Simulation summary

| formula | symmetry | system | method | remark | result | measured |
|---|---|---|---|---|---|---|
| AlCrO3 | R-3 | - | r2SCAN | - | bulk modulus B<sub>0</sub> 245 GPa | - |
| CdGe<sub>3</sub>La<sub>2</sub> | Fmmm | - | r2SCAN | - | formation energy from the elements -0.68 eV per atom | - |
| CuGa<sub>3</sub>P<sub>2</sub>Se<sub>2</sub>(001) surface | P-4m2 | - | r2SCAN | may be polar | surface energy per unit area 1.16 J m-2 | - |
| trimanganese tetroxide (Mn<sub>3</sub>O<sub>4</sub>) | I4<sub>1</sub>/amd | - | r2SCAN+U | - | V/N 11.3 Å3/atom | volume = 11.25 Å³/atom (295 K, diffraction) |
| Cu<sub>3</sub>MgO<sub>14</sub>V<sub>4</sub> | P1 | - | r2SCAN+U | - | thermal-conductivity-weighted median phonon mean free path Λ<sub>50</sub> at 300 K (Boltzmann transport, r2SCAN with Hubbard U) 3.2 nm; relative weight of four-phonon processes in the scattering of heat-conducting phonons at 300 K (r2SCAN+U Boltzmann transport) 34.2 % | - |
| Hf4CN | I41md | - | r2SCAN | - | bulk modulus B<sub>0</sub> 194 GPa | - |
| Zr12Tl3Sn | Pmmm | (011) surface | r2SCAN | - | surface energy per unit area 1.64 J m-2 | - |
| X2-scandium oxyorthosilicate | - | - | DD-r2SCANH | - | calculated bandgap energy 7.81 eV | - |
| Na<sub>2</sub>Sn<sub>3</sub>Zn | Cm | - | r2SCAN | - | hyperbolic window width ΔE 0.00 eV; C* 6; CIE 1976 lightness (L*) 79; a* (CIE 1976 L*a*b*) 1; CIE 1976 colour parameter b* -6; smallest principal value of ħω_p 1.87 eV | - |
| Cu<sub>3</sub>Zn | P-6m2 | - | r2SCAN | - | formation energy from the elements -0.03 eV per atom | Cu3Zn (phase not stated): formation enthalpy = -30.1 kJ/mol, or -0.0781 eV/atom (298 K) |
| AsBiNiO<sub>5</sub> | P-1 | - | HSE06, on the structure from r2SCAN+U, of the electrons alone, at long wavelengths | - | refractive index anisotropy (Δn) 0.095; refractive index n 2.031 | - |
| CCaLa | R3m | spin-orbit: if heavy | r2SCAN | - | minimum over directions of the phonon-limited resistivity ρ at 300 K (r2SCAN, with SOC correction if any) 16.90 μΩ cm; r2SCAN electrical resistivity anisotropy ratio (max/min, including any SOC correction) 15.55; phonon contribution to the electrical resistivity at 77 K (Ziman formula) 2.88 μΩ cm; temperature coefficient of the phonon-limited resistivity at 300 K (r2SCAN, with any spin-orbit correction) 0.403 % per K; Drude relaxation time at 300 K (r2SCAN, with any spin-orbit correction) 34.9 fs; ħω_p (r2SCAN, incl. any SOC correction) 2.39 eV | - |